When BaV2O5 (space group C2/m) is calculated with PET-OMat-S (machine-learned potential) (remark: without LO-TO splitting), the maximum zone-center phonon frequency (no LO-TO splitting) is 883 cm⁻¹. We ran HSE06 on rock-salt YN (space group Fm-3m) (+2% uniaxial strain along [001]) and found that its calculated direct band gap is 1.531 eV, its strain energy per atom is 4.950 meV per atom and its stress along the uniaxial loading direction (positive for tension) is 5.262 GPa. In experiments on unstrained YN (Fm-3m), the smallest direct gap is 1.45 eV (powder, optical absorption edge). We ran PBEsol on monoclinic intermetallic CoNi2Pt3Al6 (space group Pm, No. 6) and found that its volume is 13.0 Å³/atom. We ran PBEsol on monoclinic intermetallic NbAu6Ag (space group C2/m, No. 12) (-3.6% [001] uniaxial strain) and found that its electronic DOS in a window of about ±0.2 eV centered on the Fermi energy is 0.462 states/eV per atom, its strain energy per atom is 4.758 meV per atom and its stress along the uniaxial loading direction (positive for tension) is -2.397 GPa. When cubic rubidium magnesium cadmium fluoride Rb2MgCdF6 (space group Fm-3m, No. 225) (+2% equibiaxial strain in (001), other strain components zero) is calculated with rSCAN, the calculated band-gap energy is 5.65 eV. When C17H22B10 (space group P-1) (at 1.5 GPa) is calculated with rVV10, the cell length b is 11.47 angstrom, the ρ_calc is 1.368 g/cc, the mean distance to the closest neighbouring atom is 1.169 angstrom, the shortest H–neighbor distance in the first coordination shell is 1.084 angstrom and the maximum first-shell bond length around hydrogen is 1.189 angstrom. Experiment gives C17H22B10 (P-1) a = 6.971, b = 11.76, c = 12.98 Å (single crystal, 293 K, single-crystal X-ray diffraction, on the paper's own axes). We ran TM on hexagonal CuS (copper(II) sulphide) (space group P6_3/mmc, No. 194) (remark: doubtful) and found that its total-energy difference E − E_C2/m is 41.04 meV per atom. We ran PBEsol+SOC on cubic barium uranium zinc oxide Ba2UZnO6 (space group Fm-3m, No. 225) ((001) plane strained biaxially by +3%) and found that its strain energy per atom is 11.61 meV per atom and its half-trace of the in-plane stress tensor (compression negative) is 3.974 GPa. We ran PBEsol on cubic intermetallic LiZrPdIn (space group P-43m, No. 215) and found that its enthalpy of formation is -0.50 eV/atom. When tetragonal Cu2MnGeS4 (space group I-42m, No. 121) is calculated with SCAN, the volume is 18.8 Å³/atom. We ran AM05 on tetragonal intermetallic Nb2Mo5 (space group I4/mmm, No. 139) (+1.6% [110] uniaxial strain) and found that its electronic DOS in a window of about ±0.2 eV centered on the Fermi energy is 0.538 states/eV per atom. When 2H-ScCuO2 (space group P6_3/mmc, No. 194) (shear strain of +3% between the [11-20] and [1-100] directions) is calculated with r2SCAN, the strain energy per atom is 2.744 meV per atom and the τ_shear is 2.262 GPa.